Simulation summary

formula	symmetry	case	experiment	functional	remark	result
Au2V	Immm, No. 71	-	-	DFT (PBEsol)	not the ground state	magnetic moment per atom 0.55 Bohr magnetons per atom
HfN6VZr4	C2/m, No. 12	-	-	r2SCAN meta-GGA	-	mass density 7.217 g/cm³; average distance from each atom to its closest neighbor 2.075 angstrom; lattice parameter along the a axis 12.51 angstrom; b 3.250 angstrom; length of lattice vector c 8.102 angstrom; β angle of the conventional unit cell 108.6 degrees
Na2CuF4	P21/c	+2.4% biaxial strain in the (010) plane	-	vdW-DF	-	largest local spin magnetic moment μ_spin 0.661 μB; strain energy per atom 3.361 meV atom⁻¹; average of the two in-plane principal stresses (tension taken as positive) 1.576 GPa
B3Cr5	I4/mcm, No. 140	pressurized to 12 GPa	B3Cr5 (I4/mcm) at ambient pressure: volume = 9.91 Å³/atom (diffraction)	r²SCAN-L	-	mean atomic volume 8.7 Å³/atom
Ta3Mo5	Imm2	+1% biaxial strain in the (100) plane	-	OFR2	-	electronic density of states near the Fermi level (within about 0.2 eV) 0.516 states/eV per atom
O6SrTeZr	P312, No. 149	pressurized to 9 GPa	-	HLE17	-	theoretical direct band gap 3.679 eV
Pb4Zn2S3Te3	P3m1	at 3 GPa	-	DFT (PBEsol)	doubtful	orientationally averaged effective hole mass (harmonic average) 0.328 m₀
LaSb2O4Cl	P4/mmm	-	-	DFT (PBEsol)	-	Hill shear modulus 33.56 GPa; modulus of elasticity (Hill average) 88.18 GPa; elastic stiffness constant C11 175.2 GPa; elastic stiffness constant C12 82.41 GPa; elastic stiffness constant C13 35.05 GPa
Hf2In4O12Sn	P1, No. 1	-	-	MGGAC	doubtful	orientationally averaged effective hole mass (harmonic average) 2.783 m₀
ZrPd	P4/nmm	-	-	PET-MAD-S 1.6 (machine-learned potential)	-	incompressibility 96 GPa
TiCo5	F-43m	+2.25% biaxial strain in the (001) plane	-	mBEEF	doubtful	theoretical bandgap energy 0.00 eV
FeIn5Y3	P-62m, No. 189	-	-	r2SCAN meta-GGA	not the ground state; doubtful: the run may have ended in a false, metastable or unconverged electronic or spin state	E_form -0.46 eV per atom
V4CrFe3	P4/mmm	-	-	rMS-RPBEl	-	electronic density of states near the Fermi level (within about 0.2 eV) 0.878 states/eV per atom; DOS spin polarization near E_F 49.55 %; largest local spin magnetic moment μ_spin 1.249 μB
Ir2O8RuW	Cmm2, No. 35	-	-	SCAN	doubtful: it includes the strain energy of another functional's geometry	E_form -1.31 eV per atom
C5H4N2O3Se2	P-1, No. 2	-	-	rVV10	-	E_form -0.37 eV per atom
AuHfNi2Zr	Cmmm, No. 65	+2% biaxial strain parallel to (001)	-	PET-OMat-S (machine-learned potential)	-	mean atomic volume 16.6 Å³/atom